| compound | space group | system | method | remark | result | experiment |
|---|---|---|---|---|---|---|
| PdAgSn6 | R-3 | - | optPBE-vdW | - | calculated band gap 0.00 eV | - |
| B4P3As | P3m1 | +1.2% shear strain between [11-20] and [1-100] | PBEsol | - | mean distance to the nearest neighbour 1.969 Å; shortest distance from B to its first shell of neighbours 1.957 Å; longest distance from B to its first shell of neighbours 2.084 Å | - |
| C₅H₄N₂O₃Te₂ | #2 | - | HSE06+D3(BJ) | doubtful | hole mass (harmonic mean over directions) 2.066 m_e | - |
| Mn2FeAs | F-43m | -0.5% uniaxial strain along [111] | PBEsol | - | volume 11.2 Å³/atom | - |
| Ni₄PdTi | #216 | -1.2% uniaxial strain along [001] | PET-OMat-S (machine-learned potential) | - | volume 12.2 Å³/atom | - |
| PbNb₂Ti | #131 | - | PBEsol | - | density of states within about 0.2 eV of the Fermi level 1.580 states/eV per atom; largest spin moment on one atom 0.000 μB | - |
| KNaPuCl6 | Cm | +3% biaxial strain in the (001) plane, other dimensions held | MACE-MPA-0 (machine-learned potential) | - | energy relative to the unstrained cell 2.213 meV/atom; mean in-plane stress, positive in tension 0.322 GPa | - |
| Au₄GeSb₃ | #221 | - | r2SCAN | - | energy of formation 0.03 eV/atom | - |
| A15 AuV₃ | #223 | -0.5% uniaxial strain along [001] | SCAN | - | density of states within about 0.2 eV of the Fermi level 1.536 states/eV per atom | - |
| Ag₈Ni | #139 | - | EAM (force field) | - | elastic constant C44 53.01 GPa; Poisson's ratio (Hill average) 0.358; longitudinal speed of sound in a polycrystal 3.925 km/s; transverse speed of sound in a polycrystal 1.848 km/s; elastic Debye temperature 243.0 K | - |
| TiCo2Al5 | I4/mmm | - | MACE-MPA-0 (machine-learned potential) | - | bulk modulus 126 GPa | - |
| Ni3AuSn2Sb | Cm | +2% biaxial strain in the (001) plane | r2SCAN | - | lattice constant a 12.25 Å; lattice constant b 4.123 Å; lattice constant c 5.188 Å; density 9.805 g/cm³; mean distance to the nearest neighbour 2.575 Å; shortest distance from Au to its first shell of neighbours 2.596 Å | - |
| C₇H₈S | #4 | - | LDA | - | hole mass (harmonic mean over directions) 5.459 m_e | - |
| ScNa₂H₅ | #123 | - | N12 | - | lowest optical phonon at the zone centre (negative if imaginary) -452.4 cm⁻¹; mean electronic relative permittivity 3.310; long-wavelength refractive index (mean over directions) 1.819 | - |
| ZnCd₅S₃Se₃ | #156 | - | r2SCAN | - | density 5.086 g/cm³; mean distance to the nearest neighbour 2.537 Å; lattice constant a 4.183 Å; lattice constant c 20.70 Å; mean distance from the Zn site to its 4 nearest neighbours 2.480 Å | - |
| Sn₂ZrHf₂Se₁₀ | #164 | +1% biaxial strain in the (0001) plane | r2SCAN+D3(BJ) | - | volume 26.0 Å³/atom | - |
| Co₈Fe | #139 | +1% uniaxial strain along [110] | PBEsol | - | volume 10.5 Å³/atom | - |
| ZnBeSeTe | #25 | -1% biaxial strain in the (010) plane | PBEsol | - | calculated band gap 1.31 eV | - |
| Cu₃PtMg₄ | #123 | - | r2SCAN-L | - | volume 15.3 Å³/atom | - |
| rhombohedral barium bismuth oxide | - | - | r2SCAN | - | calculated smallest direct gap 1.268 eV | - |
| Pd₈Se₇S | #1 | - | r2SCAN | doubtful: the average over energy may be far from the value at the Fermi level itself, and can even change the other way | density of states within about 0.4 eV of the Fermi level 0.357 states/eV per atom | - |
| BiAlF6 | R-3 | - | r2SCAN | - | median energy of the optical transitions 9.871 eV | - |
| BiZrEr | #129 | at 3 GPa | PBEsol | doubtful: the cells may be in different spin or electronic states, so their differences needn't come from the stated change | density of states within about 0.2 eV of the Fermi level 3.304 states/eV per atom; spin polarisation near the Fermi level -80.26 %; largest spin moment on one atom 2.423 μB | - |
| AgAuO₂ | #166 | - | PBEsol | - | density of states within about 0.2 eV of the Fermi level 0.446 states/eV per atom; mean Fermi velocity 3.253 10⁵ m/s | - |
| ZnPd₂Ba | #59 | - | SevenNet-l3i5 (machine-learned potential) | - | shear modulus (Hill average) 16.22 GPa; Young's modulus (Hill average) 43.13 GPa; Poisson's ratio (Hill average) 0.329; longitudinal speed of sound in a polycrystal 2.998 km/s; transverse speed of sound in a polycrystal 1.513 km/s; elastic Debye temperature 174.3 K | - |
| MoW₂ | #63 | +2.4% biaxial strain in the (001) plane, other dimensions held | CHGNet 0.3.0 (machine-learned potential) | - | energy relative to the unstrained cell 35.33 meV/atom; mean in-plane stress, positive in tension 13.73 GPa | - |
| Sn₂Al₂O₇ | #15 | - | revTPSS | - | mean electron mass 0.34 m_e | - |
| Ga₃CuNiPdY₃ | #174 | on the lattice of Y3PdNiCuAl3 | r2SCAN | - | bulk modulus 88 GPa | - |
| Tl₂K₃Br₅ | #139 | - | HSE06 | doubtful: it includes the strain energy of another functional's geometry | energy of formation -1.55 eV/atom | - |
| MnNb₂ | #139 | - | HSE06 | - | elastic constant C13 142.5 GPa; elastic constant C33 338.9 GPa; elastic constant C44 99.49 GPa; Poisson's ratio (Hill average) 0.300; longitudinal speed of sound in a polycrystal 6.333 km/s; transverse speed of sound in a polycrystal 3.384 km/s | - |
| Ni₂CuPtFe | #6 | Pm order with 43% unlike pairs | EAM (force field) | - | volume 11.9 Å³/atom | - |
| C₁₆H₈Br₈GaS₄Se₈ | #15 | +1% uniaxial strain along [001] | r2SCAN+D3(BJ) | - | volume 18.9 Å³/atom | unstrained C16H8Br8GaS4Se8 (C2/c): volume 19.03 Å³/atom (293 K, diffraction) |